First-principles data

DFT (r2SCAN) predicts that VGe2 (Fmmm) has a D_calc of 7.508 g cm⁻³, an average nearest-neighbour interatomic distance of 2.639 angstrom and an average nearest-neighbor distance around V (CN = 10) of 2.677 angstrom.
hybrid DFT (HSE06) predicts that a neutral cobalt-site vacancy (VCo) in RuCoNiAl (I4̄m2) (32-atom supercell, elemental reference states) (remark: doubtful: it includes the strain energy of another functional's geometry) has a formation energy E_f of 2.01 eV.
hybrid DFT (HSE06) predicts that the (112̄0) Hf₂GaC surface (R3̄m) (6.5 Å thick) (remark: doubtful: it includes the strain energy of another functional's geometry) has a surface energy σ of 2.57 J/m2.
DFT (r2SCAN) predicts that Li₉Mg₂CoO₃ (P3̄m1) (remark: doubtful: the run may have ended in a false, metastable or unconverged electronic or spin state) has a density of states within about 0.4 eV of the Fermi energy of 0.357 states/eV per atom, a spin polarization near EF of -51.97 % and a formation energy referenced to the Pm3̄m phases of Li₃MgO and Li₃CoO of -6.678 meV/atom.
hybrid DFT (HSE06) predicts that the (110) CsAuTe₂Se surface (C2/c) (11.6 Å thick) has an ionization potential (IP) of 4.33 eV.
DFT (r2SCAN) gives a sulfur-for-antimony substitution (SSb) in Ga₅PAs₃Sb (Cm) (1 in every 5 substituted) an a of 13.36 angstrom, a unit cell dimension b of 4.034 angstrom, a unit-cell parameter c of 9.882 angstrom, an average distance from the dopant site to its 4 nearest neighbors of 2.490 angstrom and a per-atom volume change ΔV/V0 of -0.433 %.
HSEsol predicts that the (110) Y₄TaN₅ surface (I4) (5.3 Å thick) (remark: doubtful: it includes the strain energy of another functional's geometry) has a surface energy σ of 2.02 J/m2.
DFT (r2SCAN) gives Sc2Ti2Sn2N (I4/mmm) a density of states within about 0.2 eV of the Fermi energy of 0.732 states/eV per atom.
mBEEF gives Sc₂NiPtSe₇ (Imma) (remark: doubtful: it includes the strain energy of another functional's geometry) an enthalpy of formation of -0.86 eV atom⁻¹.
HSE03 gives a (110) film of PbZrF6 (about 9 Å thick, with H for the outermost F) a theoretical minimum vertical band gap of 3.913 eV.
TASK gives a neutral Pt vacancy in PtS2 (Fd-3m) (24-atom cell) (remark: doubtful: the cell, or its vacuum, may be too small for this result) a theoretical largest spacing between adjacent energy levels near the Fermi level of 0.403 eV and a theoretical energy separation between the highest filled and lowest empty states of 0.403 eV. As measured, undoped PtS2 (P-3m1) has a band gap of 0.7 eV (powder, quoted from Hulliger).
MACE-MPA-0 (machine-learned potential) gives a neutral oxygen-site vacancy (VO) (2-fold site) in caesium metaphosphate (Pnma) (40-atom supercell, elemental reference states) a formation energy E_f of 4.19 eV.